DFT (PBE) gives Ru₂AgTi (No. 119) a density of states within about 0.2 eV of the Fermi level of 1.119 states/eV per atom and a mean Fermi velocity of 2.414 10⁵ m/s.

DFT (PBEsol) gives rock salt LaSe (No. 225) (biaxially strained by +1.5% in the (001) plane) a density of states within about 0.2 eV of the Fermi level of 0.622 states/eV per atom, a mean Fermi velocity of 6.581 10⁵ m/s, a Drude plasma energy (mean over directions) of 5.359 eV, a Drude plasma energy (in the basal plane) of 5.293 eV, a Drude plasma energy (along c) of 5.487 eV and a resistivity times mean free path, ρλ (mean over directions) of 12.06 10⁻¹⁶ Ω m².

r2SCAN meta-GGA predicts that MgScGe (No. 186) (using the ScAuGe cell parameters) has a density of states within about 0.2 eV of the Fermi level of 0.549 states/eV per atom.

DFT (PBE) gives antiperovskite AlTi₃C (biaxially strained by -0.75% in the (001) plane) a density of states within about 0.2 eV of the Fermi level of 0.597 states/eV per atom.

DFT (PBEsol) predicts that Ga₃Pt₂ (No. 164) (using the Pt₂Al₃ cell parameters) has a density of states within about 0.2 eV of the Fermi level of 0.228 states/eV per atom.

DFT (PBEsol) predicts that PdB (No. 62) (using the CoB cell parameters) has a density of states within about 0.2 eV of the Fermi level of 0.221 states/eV per atom.

DFT (PBE) gives WC-type NbN a density of states within about 0.2 eV of the Fermi level of 0.116 states/eV per atom.

DFT-LDA gives AlTaN₂ (No. 156) a density of states within about 0.2 eV of the Fermi level of 0.491 states/eV per atom and a mean Fermi velocity of 3.177 10⁵ m/s.

DFT (PBE) predicts that Al₂CuRh (No. 156) (using the AgCuAl₂ cell parameters) (remark: doubtful) has a density of states within about 0.2 eV of the Fermi level of 0.516 states/eV per atom.

DFT (PBEsol) predicts that InCuAu (No. 216) (using the AuAgIn cell parameters) has a density of states within about 0.2 eV of the Fermi level of 0.428 states/eV per atom, a mean Fermi velocity of 10.18 10⁵ m/s, an elastic constant C11 of 54.74 GPa, an elastic constant C12 of 56.49 GPa, an elastic constant C44 of 2.84 GPa and a Drude plasma energy (mean over directions) of 7.653 eV.

WC gives Ir₂LaSi₂ (No. 139) a density of states within about 0.2 eV of the Fermi level of 0.394 states/eV per atom.

DFT (PBEsol) gives In (I4/mmm) (+1.2% uniaxial strain along [100]) a density of states within about 0.2 eV of the Fermi level of 0.444 states/eV per atom, a mean Fermi velocity of 15.05 10⁵ m/s, a Drude plasma energy (mean over directions) of 10.78 eV and a resistivity times mean free path, ρλ (mean over directions) of 6.867 10⁻¹⁶ Ω m². As measured, unstrained In (I4/mmm) has a plasma energy of 10.9 eV (unrestricted Drude plus two-Lorentz fit).

DFT (PBEsol) gives B32 GaLi (remark: doubtful) a density of states within about 0.2 eV of the Fermi level of 0.127 states/eV per atom.

DFT (PBEsol) gives MoTaN₂ (No. 187) a density of states within about 0.2 eV of the Fermi level of 0.443 states/eV per atom, a mean Fermi velocity of 4.896 10⁵ m/s, a shear modulus (Hill average) of 200.1 GPa, a Young's modulus (Hill average) of 507.5 GPa, an elastic constant C11 of 638.9 GPa and an elastic constant C12 of 190.1 GPa.

DFT (PBEsol) predicts that Rb (No. 229) ((111) biaxial strain, ε_∥ = +2.4%, ε_⊥ = 0) has a density of states within about 0.2 eV of the Fermi level of 0.898 states/eV per atom, a mean Fermi velocity of 7.362 10⁵ m/s, a Drude plasma energy (mean over directions) of 3.739 eV, a Drude plasma energy (in the basal plane) of 3.741 eV, a Drude plasma energy (along c) of 3.736 eV and a resistivity times mean free path, ρλ (mean over directions) of 25.69 10⁻¹⁶ Ω m². In experiments on unstrained Rb (Im-3m), the plasma energy is 3.65 eV (from optical plasma edge, core polarisation neglected).

AM05 predicts that B2 CdSc (No. 221) has a density of states within about 0.2 eV of the Fermi level of 1.049 states/eV per atom and a mean Fermi velocity of 3.325 10⁵ m/s.